{"formula": "monoclinic H4MnO2BrCl", "sg": "Cm, no. 8", "xc": "PBE", "largest local magnetic moment (spin contribution) [μB]": 4.112}
{"formula": "tetragonal Ba2MnCrO6", "sg": "P4/mmm, no. 123", "xc": "MACE-MPA-0 (machine-learned potential)", "remark": "not the ground state; without LO-TO splitting", "ω_max(Γ) [cm-1]": 544}
{"formula": "monoclinic Y2GeSiO7", "sg": "Cm, no. 8", "xc": "PBEsol0", "computed minimum direct band gap [eV]": 6.751}
{"formula": "cubic Cs2AgScCl6", "sg": "Fm-3m, no. 225", "xc": "r2SCAN", "computed minimum direct band gap [eV]": 3.670}
{"formula": "Pt2Si", "sg": "P-62m", "case": "+2.4% uniaxial strain along [0001]", "xc": "PET-OMat-S (machine-learned potential)", "average volume per atom [Å³/atom]": 15.0, "experiment": "unstrained Pt2Si (I4/mmm): volume 15.49 Å³/atom (diffraction)"}
{"formula": "monoclinic IrPtNi6Si8", "sg": "Pm, no. 6", "case": "+1.2% biaxial strain parallel to (001)", "xc": "PBEsol", "largest Pt–ligand distance in the first coordination shell [Å]": 2.761, "strain perpendicular to the (001) plane [%]": -1.220}
{"formula": "rock-salt HfN", "sg": "Fm-3m, no. 225", "xc": "PBE", "average volume per atom [Å³/atom]": 11.6, "experiment": "volume 11.53 Å³/atom (diffraction)"}
{"formula": "monoclinic Bi3Sb5", "sg": "Cm, no. 8", "case": "Cm ordered phase, 58% dissimilar pairs", "xc": "r2SCAN", "remark": "doubtful: it includes the strain energy of another functional's geometry", "E − E(R3m ordering) [meV per atom]": 5.182}
{"formula": "rhombohedral Ta5Al2C3", "sg": "R-3m, no. 166", "case": "under 4 GPa pressure", "xc": "PBE", "(V − V0)/V0 [%]": -1.793}
{"formula": "cubic LiMgIn2", "sg": "F-43m, no. 216", "xc": "LDA", "N(E) within ~0.2 eV of EF [states/eV per atom]": 0.495, "⟨vF⟩ [10⁵ m/s]": 9.215}
{"formula": "rhombohedral Hg2PCl", "sg": "R3m, no. 160", "xc": "PET-MAD-S 1.6 (machine-learned potential)", "ΔHf [eV per atom]": -0.20}
{"formula": "monoclinic VPtSe2Te2", "sg": "P2/m, no. 10", "xc": "r2SCAN+rVV10", "remark": "doubtful: it includes the strain energy of another functional's geometry", "ΔHf [eV per atom]": -0.46}
{"formula": "monoclinic W3TeO12", "sg": "Cm, no. 8", "case": "under 5 GPa pressure", "xc": "r2SCAN", "computed VBM–CBM gap [eV]": 1.77}
{"formula": "orthorhombic BaLaCr2O6", "sg": "Pmn21, no. 31", "xc": "r2SCAN", "largest local magnetic moment (spin contribution) [μB]": 2.440}
{"formula": "wurtzite InN", "case": "+3% uniaxial strain parallel to [0001]", "xc": "GFN1-xTB (tight binding)", "remark": "without LO-TO splitting", "ω_max(Γ) [cm-1]": 426, "experiment": "InN (F-43m): highest zone-centre phonon 457 cm⁻¹ (film, Raman scattering)"}
{"formula": "BaSrGa4Te8", "sg": "C2", "xc": "HSE06@PBE", "computed VBM–CBM gap [eV]": 0.67}